DFT results

When NbRh₂Pt (space group No. 123) is calculated with r2SCAN meta-GGA, the resistivity × MFP, worst axis is 10.9 ×10⁻¹⁶ Ω m².
When C8H4Cu3N7 (space group C2/c) is calculated with r2SCAN+rVV10, the volume per atom is 10.8 Å³ per atom. In experiments on it, the volume is 11.45 Å³/atom (298 K, diffraction).
When Sr3Mg2Bi4 (space group C2/m) is calculated with r2SCAN+rVV10, the interband contribution to ε2 at 3 eV is 14 and the interband contribution to ε2 at 5 eV is 7.1.
When Zr₃Zn₂Ga (space group No. 65) is calculated with r2SCAN meta-GGA, the Fermi-level density of states is 0.61 per eV per atom.